Simulation summary

At the r²SCAN level, SrSn2 (P-3m1) shows a volume of 33 Å³ per atom. At the r²SCAN level, CuMoN2 (P63/mmc) shows a volume of 10 Å³ per atom. According to r²SCAN, Zr2Ir2SbAs (P-4m2) has a volume of 20 Å³ per atom. At the PBEsol level, Nb5As4 (I4/m) shows a volume of 18 Å³ per atom. According to r²SCAN+U, CuNi2PtO5 (Cmmm) has a volume of 10 Å³ per atom. According to r²SCAN+rVV10, MgGe2Se5 (Cmcm) has a volume of 27 Å³ per atom. According to r²SCAN+rVV10, PtSnO4(CO2) (Pmn21) (non-spin-polarized) has a volume of 12 Å³ per atom. At the r²SCAN level, EuTa2S6 (P-1) shows a volume of 24 Å³ per atom. As measured, LiCrO2 (R-3m) has a volume of 8.76 Å³/atom (diffraction). At the r²SCAN+U level, LiCrO2 (C2/c) shows a volume of 9 Å³ per atom. At the r²SCAN level, Mn3C2N (P-6m2) shows a volume of 8 Å³ per atom. At the r²SCAN+rVV10 level, MgPdInSb3 (P3m1) shows a volume of 27 Å³ per atom. According to r²SCAN, TiSi2N4 (Pbca) has a volume of 10 Å³ per atom.